DFT results

1. Co2Cr3O12 [P622], no spin: r2SCAN+U ΔH_f -1.3 eV per atom
2. IrSbI [No. 14]: r²SCAN magnetic moment 0.0 μB/atom
3. CaZnSn [P63mc]: r²SCAN ΔH_f -0.6 eV per atom
4. Zr-Zn compound ZrZn3 [No. 194]: r²SCAN calculated band-gap energy 0.0 eV
5. alpha″-Fe8N: phonons alone in PBEsol, with the spins held in order, at 300 K electron-phonon resistivity ρ_e-ph at T = 300 K 30.50 μΩ-cm, phonon-limited electron mean free path at 300 K 5.2 nm [expt.: Fe8N (α''-martensite, bct, I4/mmm): resistivity 30 μΩ cm (film)]
6. Mn-Ru-Pt compound MnRuPt8 [No. 83]: r²SCAN density 19.02 g/cc, energy relative to competing phases 58 meV per atom, cohesive energy per atom 5.66 eV per atom, electronic density of states at the Fermi level N(E_F) 1.21 per eV per atom
7. lithium copper zirconium sulfide (LiCu3ZrS4) [No. 215]: r²SCAN magnetic moment 0.0 μB/atom
8. perovskite FeSrO3: GGA-PBE largest atomic magnetic moment 2.69 μB, saturation magnetisation μ_0M_s 0.72 T, abs((N_↑ − N_↓)/(N_↑ + N_↓)) at E_F 27 %, E(lowest non-FM order) − E(FM) 78 meV per magnetic atom [expt.: ordered moment 2.7 μB (cubic perovskite, for Fe, spiral order, near-stoichiometric oxygen), saturation moment per atom 0.7 μB (in a saturating field, 4 K, pulsed-field magnetization along [111])]
9. MgSiF6 [No. 149]: r²SCAN ΔH_f -3.6 eV per atom
10. palladium antimonide (Pd2Sb) [No. 129], no spin: r²SCAN ΔH_f -0.4 eV per atom
11. ErPdPt2 [P4/mmm]: r²SCAN average volume per atom 17 Å³/atom
12. HgBiOBr2 [No. 12]: r2SCAN+rVV10 ΔH_f -0.9 eV per atom
13. Ca2SCl2 [No. 164]: r2SCAN+rVV10 magnetic moment 0.0 μB/atom
14. Cs-Pb-Sn compound Cs4Pb4Sn5 [No. 107]: mBJ calculated minimum direct gap minus fundamental gap with the modified Becke–Johnson potential 0.07 eV
15. lutetium nickel germanide (LuNiGe2) [No. 63]: r²SCAN average volume per atom 17 Å³/atom [expt.: LuNiGe2 (Immm): volume 16.95 Å³/atom (293 K, diffraction)]
16. Ca-Pt-Sn compound CaPtSn [No. 62]: GGA-PBE average volume per atom 23 Å³/atom
17. silver manganese fluoride (Ag2MnF6) [No. 162]: r2SCAN+U density 5.19 g/cc
18. sodium molybdenum fluoride (NaMoF4) [No. 109]: HSE calculated lowest direct bandgap 4.33 eV
19. MgNi2O4 [Imma]: r2SCAN+U density 4.91 g/cc, energy relative to competing phases -1 meV per atom
20. MnSiF6 [No. 163], element: Mn: PBEsol+U+V average linear-response Hubbard U 6.24 eV, average metal–ligand intersite Hubbard V from linear response 1.33 eV, d character of the VBM (PBEsol+U+V) 45 %
21. copper beryllium carbide (CuBe8C4) [No. 160]: r2SCAN+rVV10 magnetic moment 0.0 μB/atom
22. MgCr2S4 [Fd-3m]: r²SCAN average volume per atom 19 Å³/atom
23. Tb2PtAuZn2 [Pmc21]: GGA-PBE modulus of rigidity (G) 25.9 GPa, elastic modulus 71 GPa
24. magnesium cadmium telluride (MgCdTe2) [No. 122]: HSE calculated band-gap energy 2.4 eV
25. sodium gadolinium ruthenium phosphide (NaGdRu4P4) [No. 123]: r²SCAN average volume per atom 16 Å³/atom
26. Zr-Ti-Be compound ZrTiBe4 [No. 216]: r²SCAN average volume per atom 12 Å³/atom
27. tantalum vanadium iron boride (TaV3Fe2B4) [No. 38]: r²SCAN modulus of rigidity (G) 190 GPa, elastic modulus 459 GPa
28. strontium nickel tantalum oxide (Sr2NiTaO6) [No. 87]: r²SCAN ΔH_f -2.8 eV per atom
29. Gd-Ni-Sn compound Gd6Ni2Sn [No. 71]: r²SCAN ΔH_f -0.3 eV per atom
30. NaMn2As2 [I4/mmm]: r²SCAN largest atomic magnetic moment 3.73 μB, saturation magnetisation μ_0M_s 0.00 T, abs((N_↑ − N_↓)/(N_↑ + N_↓)) at E_F 0.0 %, E(lowest non-FM order) − E(FM) -309 meV per magnetic atom
31. lanthanum gallium germanide (La2GaGe2) [No. 71]: r²SCAN average volume per atom 25 Å³/atom
32. gold chromium fluoride (Au3Cr2F12) [No. 162]: r2SCAN+U magnetic moment 0.2 μB/atom